DFT results

* YNbCoAu (Amm2, orthorhombic), at a pressure of 3 GPa: r²SCAN calculated bandgap 0.0 eV
* Si5C3Ge2 (R3m, rhombohedral), (0001) in-plane biaxial strain of -1%: GFN1-xTB (tight binding) calculated bandgap 0.0 eV
* lead(II) titanate (Pm-3m, cubic), cell parameters taken from PbHfO3: DFT-LDA calculated bandgap 1.7 eV
* zinc germanium diarsenide (R3m, rhombohedral), strained +5.4% in shear between [1-100] and [0001]: DFT-LDA calculated bandgap 0.0 eV [observed: unstrained ZnGeAs2 (chalcopyrite, I-42d): band gap 1.15 eV (300 K)]
* CuCo2CrO4 (C2/m, monoclinic), (001) in-plane biaxial strain of -1%: DFT-LDA calculated bandgap 0.0 eV
* ordered Cd0.5Zn0.5Se (R3m, rhombohedral): HSE06@PBE calculated bandgap 1.4 eV [observed: Cd0.5Zn0.5Se (alloy, F-43m): band gap 2.1 eV (experimental value quoted from Adachi's 2009 compilation)]
* ordered Ga1.5Al0.5NAs (Cmm2, orthorhombic), cell parameters taken from Ga3AlN2P2: GGA-PBEsol calculated bandgap 0.0 eV
* Si3As4 (P31c, trigonal): HSEsol calculated bandgap 0.7 eV
* ordered W0.5Mo0.5S2 (P-6m2, hexagonal): PBEsol0 calculated bandgap 2.0 eV [observed: W0.5Mo0.5S2 (alloy, P63/mmc): band gap 1.4 eV (photoluminescence at ambient conditions)]
* kieserite-type MgH2SeO5, -3% uniaxial strain parallel to [010]: GGA-PBE calculated bandgap 3.4 eV
* PbCaTi2O6 (P4/mmm, tetragonal), at a pressure of 8 GPa: HSE calculated bandgap 3.3 eV
* fluorite cadmium difluoride, -3% uniaxial strain parallel to [110]: HSE06@PBE calculated bandgap 5.1 eV [observed: unstrained CdF2 (Fm-3m): band gap 8.0 eV (approximate)]